DFT results

According to LDA, Cr$_{23}$C$_{6}$ (Fm$\bar{3}$m) has a magnetization M of 0.00 μ_B/atom. According to PBE+D3, MnBr$_{2}$ (manganese(II) bromide) (P$\bar{3}$m1) (remark: D3 may have made this false; in its own antiferromagnetic order) has a magnetization M of 0.00 μ_B/atom. According to r²SCANh, 1T-chromium ditelluride (remark: in its own antiferromagnetic order) has a magnetization M of 0.00 μ_B/atom. When CrTe2 (P-3m1) is measured, the saturation moment per atom is 0.5667 μB. According to B3LYP, monoclinic chromium(II) sulfide (remark: in its own antiferromagnetic order) has a magnetization M of 0.00 μ_B/atom. According to r²SCAN+D3, NaCl-type gadolinium nitride has a magnetization M of 3.50 μ_B/atom. In the lab, it shows a saturation moment per atom of 3.3 μB (0 K). At the MS2 level, T′-neodymium cuprate (I4/mmm) (remark: in its own antiferromagnetic order; 4f moments left out) shows a magnetization M of 0.00 μ_B/atom. At the MS2 level, spinel cobalt chromite shows a magnetization M of 0.00 μ_B/atom. As measured, CoCr2O4 (Fd-3m) has a saturation moment per atom of 0.0257 μB (spinel, 4 K). According to PBE0, MnSiO$_{3}$ (manganese metasilicate) (P2$_{1}$/c) (remark: in its own antiferromagnetic order) has a magnetization M of 0.00 μ_B/atom. According to HSE06+D3, NaYbS2 (R-3m) (remark: in its own antiferromagnetic order) has a magnetization M of 0.00 μ_B/atom. Measurements on NaYbS2 (R-3m) find a saturation moment per atom of 0.4 μB (in a saturating field, in the basal plane, high-field magnetization). At the BLYP level, FeAl2O4 (Fd-3m) (remark: in its own antiferromagnetic order) shows a magnetization M of 0.00 μ_B/atom. According to MS2, L12 PtFe$_{3}$ (Pm$\bar{3}$m) has a magnetization M of 0.86 μ_B/atom. Experimentally, PtFe3 (Pm-3m) has a saturation moment per atom of 2.2 μB (Cu3Au (L1_2) type, ordered, extrapolated to 0 K, magnetization). At the MS2 level, Ru$_{3}$Ba$_{4}$O$_{10}$ (Cmce) shows a magnetization M of 0.24 μ_B/atom.